First-principles data

Formula  Symmetry  Case  Method  Result  observed
Cu2HgSnTe4  I-42m  V substituting for Cu, 1 in 8  r2SCAN meta-GGA  lattice constant a 6.311 Å; unit-cell parameter c 12.38 Å; mean dopant-site bond length (CN = 4) 2.686 Å; per-atom volume change ΔV/V0 1.780 %  -
wolframite-type indium orthotantalate  -  -  MACE-MPA-0 (machine-learned potential)  average volume per atom 13 Å³/atom  volume = 11.98 Å³/atom (diffraction)